Simulation summary

Q: What does HSE06 with spin-orbit coupling give for Cs$_2$PoI$_6$ [Fm$\bar{3}$m, cubic]?
A: The E$_g$,dir − E$_g$ (HSE06+SOC) is 0.00 eV and the HSE06 band gap reduction due to spin-orbit coupling is 0.67 eV.

Task: estimate the r²SCAN result for Co$_3$Pt [R$\bar{3}$m, rhombohedral].
Answer: theoretical energy band gap 0.00 eV

Q: What does r²SCAN give for EuBO$_3$ [Pnma, orthorhombic]?
A: The V/N is 11.3 A^3/atom.
Experimentally, EuBO3 (P-1) has a volume of 11.64 Å³/atom (diffraction).

Task: estimate the HSE result for BIBO (BiB$_3$O$_6$).
Answer: theoretical minimum direct energy gap 5.89 eV